crystal	space group	case	observed	functional	remark	computed band gap [eV]
ordered Si0.5Ge0.5(001) surface	Pmma, no. 51	16.5 Å slab, dangling bonds saturated with H	Si0.5Ge0.5 (alloy, amorphous): optical gap = 1.45 eV (film, hydrogenated a-Si,Ge:H, about 50 at.% Ge, glow discharge, Tauc plot)	DFT (LDA)	-	0.7
Bi3Sr	-	(111)-cut slab, approx. thickness 12 Å, Sn instead of the outermost Bi	-	DFT-PBEsol	-	0.0
Ta2MgO6	P4_2/mnm, no. 136	-	optical gap = 4.28 eV (at an unstated temperature, from the absorption edge in transmission, on a single crystal)	HSE06@PBE	-	4.8
ordered MoS1.5Se0.5	C2/m, no. 12	-	MoS1.5Se0.5 (alloy, P63/mmc): optical gap = 1.79 eV (1 layer, photoluminescence)	DFT (LDA)	-	0.6
NbS2(001) surface	I4_1/amd, no. 141	t_film = 4.8 Å	bulk NbS2 (2H, P63/mmc): band gap = 0 eV (a metal, no gap)	DFT-PBEsol	-	0.0
wurtzite InSb(10-10) surface	P6_3mc, no. 186	t_film = 4.0 Å	bulk InSb (cubic, F-43m): band gap = 0.18 eV (300 K)	WC	-	1.2
ordered Al0.5In0.5N	P2/m, no. 10	-	Al0.5In0.5N (alloy, wurtzite, P63mc): optical gap = 2.56 eV (film, sputtered on sapphire, degenerate n-type 10^20-10^21 cm-3, Burstein-Moss shifted)	B3LYP	-	3.3
Co2Ru(0001) surface	P-3m1, no. 164	t_film = 18.3 Å	-	DFT-PBE	not the ground state	0.0
Ga2AlN3	Imm2	(010) surface, 9.5 Å film	Ga2AlN3 (alloy, P63mc): band gap = 4.09 eV (film, photoluminescence peak)	DFT-PBE	-	1.9
NiPtCu4Fe2	Amm2, no. 38	-	-	DFT-r2SCAN	-	0.0
ordered K0.6Na0.4Cl(100) surface	Immm, no. 71	t_film = 6.2 Å	-	DFT-PBEsol	-	4.0
zinc-blende ZnSe	F-43m	(110) surface, 6.0 Å film	bulk ZnSe (F-43m): band gap = 2.7 eV (bulk)	DFT-PBEsol	-	1.9
D022-ordered Ni3Cr(100) surface	-	t_film = 6.9 Å	-	DFT-PBEsol	not the ground state	0.0
CsCl-type RuSc(110) surface	-	t_film = 18.2 Å	-	DFT (LDA)	-	0.0
HfO2(001) surface	Pbca, no. 61	t_film = 10.1 Å	bulk HfO2 (phase not stated): band gap = 5.8 eV (approximate)	optB88-vdW	-	3.7
AlSc2N3(100) surface	Cmc2_1, no. 36	t_film = 10.6 Å	-	DFT-PBEsol	-	0.9